First-principles data

| crystal | space group | system | method | remark | calculated band gap Eg [eV] | experiment |
|---|---|---|---|---|---|---|
| ordered In0.5Al0.5N | P3m1 | +1.5% biaxial strain parallel to (0001) | PBE0 | - | 2.6 | In0.5Al0.5N (alloy, wurtzite, P63mc): optical gap = 2.56 eV (film, sputtered on sapphire, degenerate n-type 10^20-10^21 cm-3, Burstein-Moss shifted) |
| BCT-zinc oxide | - | - | GW (G₀W₀@PBE) | - | 1.9 | ZnO (phase not stated): band gap = 3.2 eV (probably optical gap) |
| AgAuY2O4 | P-6m2 | - | HSE06 | - | 3.6 | - |
| Ru2Ni2CuAl5 | P2/m | +2.4% [001] uniaxial strain, lateral dimensions fixed | rev-vdW-DF2 | - | 0.0 | - |
| ordered Mg0.75Cd0.25Te | P-43m | - | PBE | - | 1.8 | Mg0.75Cd0.25Te (alloy, F-43m): band gap = 2.8 eV (film) |
| ordered GaP0.25As0.75 | P3m1 | 3 GPa | PBE | - | 0.7 | GaP0.25As0.75 (alloy, F-43m): band gap = 1.72 eV (film, photoluminescence) |
| KLaSn2O6 | P4/mmm | +0.8% biaxial strain parallel to (100) | PBEsol+D3 | - | 1.1 | - |
| IrCo2 | P3m1 | 6 GPa | PBEsol | - | 0.0 | - |
| Ca2PI | R-3m | +1.2% uniaxial strain along [11-20] | HSE06@PBE | - | 2.6 | - |
| BaFCl | P4/nmm | -1% biaxial strain parallel to (100) | AM05 | - | 5.8 | - |
| BeZn3S4 | P3m1 | biaxially strained by +2% in the (11-20) plane, cell otherwise fixed | PBE0@PBE | - | 4.3 | - |
| SnSi2O6 | C222 | - | PBE | - | 3.2 | - |
| CoPt4Al7 | P2/m | 4 GPa | PBE | - | 0.0 | - |
| hexagonal InGaO3 | P63/mmc | - | PBEsol | - | 1.5 | InGaO3 (β-Ga2O3 type, C2/m): band gap = 3.3 eV (approximate) |
| ordered Zr0.25Ti0.75O2 | Cm | +3% biaxial strain parallel to (010) | TPSS | - | 2.6 | - |
| Pb2InSbO6 | P4/mmm | keeping the Pb2GaSbO6 lattice | HSE06@PBE | - | 2.4 | - |
| MnFeAl2 | P4/mmm | -1.5% uniaxial strain along [100] | PBE | - | 0.0 | - |
| MgPbGe2N4 | Cm | 4 GPa | PBE0@PBE | - | 2.6 | - |
| ordered NbSSe0.5Te0.5 | P3m1 | - | LAK | - | 0.0 | - |
| ordered Hg0.25Zn0.75S | P-4m2 | -2.4% biaxial strain parallel to (001) | HSE06@PBE | - | 2.2 | - |
| SnPtS2Se2 | P2/m | - | HSE06@PBE | - | 0.7 | - |
| ordered Sr0.5Ca0.5RuO3 | I-42m | biaxially strained by -2.4% in the (001) plane, cell otherwise fixed | r2SCAN | - | 0.0 | - |
| CdHgZnS3 | P3m1 | -3.6% biaxial strain in the (0001) plane | PBE0 | - | 1.9 | - |
| TiGeO4 | Cmmm | - | HSEsol | - | 2.8 | - |
| Co2GeSi | P21 | +1.5% uniaxial strain along [100] | PBE | - | 0.0 | - |
| ordered In0.5Ga0.5N | P6_3mc | 6 GPa | HSE06@PBE | - | 1.4 | In0.5Ga0.5N (alloy, wurtzite, P63mc): band gap = 1.75 eV (film, 295 K, optical absorption) |
| zinc blende aluminum phosphide | - | - | HSE06+SOC | - | 2.3 | band gap = 2.45 eV (300 K) |
| ordered Hf0.25Zr0.75Se2 | P-43m | 2 GPa | GFN1-xTB (tight binding) | - | 0.4 | - |
| Ga2AlP3 | I-4m2 | -2.4% biaxial strain parallel to (001) | PBEsol | - | 1.3 | - |
| ordered Hf0.5Zr0.5SiO4 | I-4m2 | biaxially strained by +3% in the (001) plane, cell otherwise fixed | optB88-vdW | - | 4.3 | - |
| BiNbO4 | Pmn21 | - | PBEsol | - | 3.2 | BiNbO4 (phase not stated): band gap = 3.5 eV |
| CuFeC2O6 | R-3 | - | PBE | doubtful: the gap is so narrow that the bands may be crossed or inverted | 0.0 | - |